DFT results

HgFeAl4S8 [F-43m] by MACE-MPA-0 (machine-learned potential) → shear modulus (Hill average) 33.17 GPa, Young's modulus (Hill average) 87.99 GPa, elastic constant C11 108.2 GPa, elastic constant C12 72.56 GPa, elastic constant C44 50.24 GPa, Poisson's ratio (Hill average) 0.326
cubic PdSe2, initially in the pyrite phase by r2SCAN+rVV10 → density of states within about 0.4 eV of the Fermi level 0.538 states/eV per atom, shear modulus (Hill average) 18.62 GPa, Young's modulus (Hill average) 52.54 GPa, elastic constant C11 110.9 GPa, elastic constant C12 91.41 GPa, elastic constant C44 28.69 GPa
Mg3ZnSe4 [R-3m] by PET-OMat-S (machine-learned potential) → bulk modulus 60 GPa
MgO [R-3m], +1% biaxial strain in the (0001) plane by DFT-PBE (remark: doubtful) → hole mass (harmonic mean over directions) 1.398 m_e
ScCu2InO4 [P312] by SevenNet-0 (machine-learned potential) → shear modulus (Hill average) 31.96 GPa, Young's modulus (Hill average) 88.56 GPa, elastic constant C11 170.4 GPa, elastic constant C12 80.89 GPa, elastic constant C13 97.24 GPa, elastic constant C33 325.4 GPa
Ni2AlFe [P4/mmm] by DFT-PBE → energy of formation -0.31 eV/atom
AgAl [P3m1] by DFT-PBEsol → density 6.859 g/cm³, mean distance to the nearest neighbour 2.720 Å, lattice constant a 2.925 Å, lattice constant c 8.813 Å, mean distance from the Ag site to its 12 nearest neighbours 2.865 Å
HfNb3N4 [C2/m] by DFT-PBE → volume 10.9 Å³/atom
3C-SiC, biaxially strained by +4.5% in the (001) plane by GW (G0W0 from PBE) → theoretical smallest direct gap 5.378 eV; vs expt.: unstrained SiC (3C, F-43m): smallest direct gap 6.0 eV (298 K)
VMo2NiSi2 [Pmma] by SevenNet-0 (machine-learned potential) (remark: without LO-TO splitting) → top optical phonon 457 cm-1
rock-salt RbH [Fm-3m], -1% biaxial strain in the (001) plane by DFT-PBEsol → density 2.835 g/cm³, mean distance to the nearest neighbour 2.924 Å, shortest distance from Rb to its first shell of neighbours 2.924 Å, longest distance from Rb to its first shell of neighbours 2.962 Å, strain normal to the (001) plane 0.312 %; vs expt.: unstrained RbH (cubic, Fm-3m): density 2.6 g/cm³ (298 K)
CaFe2Se4 [Fd-3m] by DFT-PBE (remark: not the ground state) → density 4.990 g/cm³, mean distance to the nearest neighbour 2.514 Å, lattice constant a 10.76 Å, mean distance from the Fe site to its 6 nearest neighbours 2.477 Å
AuSn8Sb [C222], -1.5% biaxial strain in the (001) plane by PET-OMAD-S (machine-learned potential) → volume 26.3 Å³/atom
3R-TaS2 [R3m] by r2SCAN+rVV10 → theoretical band gap 0.00 eV
ScGe2SbTe5 [P3m1], P = 0.5 GPa by rev-vdW-DF2 → change in volume -1.137 %
AuBeSb [P6_3mc] by PET-MAD-S 1.6 (machine-learned potential) → elastic constant C44 19.66 GPa, Poisson's ratio (Hill average) 0.399, longitudinal speed of sound in a polycrystal 3.197 km/s, transverse speed of sound in a polycrystal 1.311 km/s, elastic Debye temperature 161.5 K
PI3 [R-3] by r2SCAN+D3(BJ) → volume 39.6 Å³/atom
L10 TiGa [P4/mmm], -1.2% uniaxial strain parallel to [001] by DFT-PBE → mean transverse strain 0.404 %
LiCuS [P4/nmm] by DFT-PBE → volume 14.7 Å³/atom
SnCd4SeTe4 [R3m], at the lattice parameters of SnPb4SeTe4 by DFT (LDA) → density of states within about 0.2 eV of the Fermi level 0.183 states/eV per atom
WTiSeTe3 [P3m1], P = 1 GPa by rev-vdW-DF2 (remark: without LO-TO splitting) → top optical phonon 299 cm-1
SnPbSi2O8 [Pm] by HSE06@PBE → theoretical band gap 2.37 eV
BiSbSe2Te, two-dimensional crystal by HSE06@PBE → theoretical smallest direct gap 1.794 eV
TaCo2 [Fd-3m], +1% biaxial strain in the (111) plane by DFT-PBEsol → lattice constant a 6.665 Å, density 13.41 g/cm³, mean distance to the nearest neighbour 2.474 Å, shortest distance from Ta to its first shell of neighbours 2.736 Å, longest distance from Ta to its first shell of neighbours 2.891 Å; vs expt.: unstrained TaCo2 (C15, Fd-3m): a = 6.761 Å (298 K); unstrained TaCo2 (α, MgZn2 type, P63/mmc): density 12.73 g/cm³ (X-ray density, X-ray diffraction)
In2PAs [Cm], +1% uniaxial strain along [100] by DFT (LDA) → energy relative to the unstrained cell 0.674 meV/atom, uniaxial stress, positive in tension 0.833 GPa
AlInGa2S6 [R3], +1.2% biaxial strain in the (0001) plane by DFT-PBEsol → strain normal to the (0001) plane -0.909 %
La2RuAlO6 [I4/m], ε = +2.4% along [001], all other strain components zero by DFT-PBE → density of states within about 0.2 eV of the Fermi level 0.473 states/eV per atom, spin polarisation near the Fermi level -94.20 %, largest spin moment on one atom 0.567 μB, energy relative to the unstrained cell 6.576 meV/atom, uniaxial stress, positive in tension 7.050 GPa
WMoO6 [Amm2], at 4.5 GPa by vdW-DF2 → volume 14.4 Å³/atom
InGaN2 [P3m1], -0.75% uniaxial strain along [1-100] by GFN1-xTB (tight binding) → lowest optical phonon at the zone centre (negative if imaginary) 78.67 cm⁻¹
ZB GaAs by GFN1-xTB (tight binding) → volume 24.1 Å³/atom; vs expt.: volume 22.59 Å³/atom (diffraction)
LaRu3Si2 [P6/mmm], P = 4 GPa by DFT-r2SCAN (remark: doubtful: it relaxed to a cell whose proportions differ from the given one's by over 8%) → density of states within about 0.2 eV of the Fermi level 0.301 states/eV per atom
WHfO4 [Cmmm], at 8 GPa by LDA+U → density of states within about 0.2 eV of the Fermi level 0.682 states/eV per atom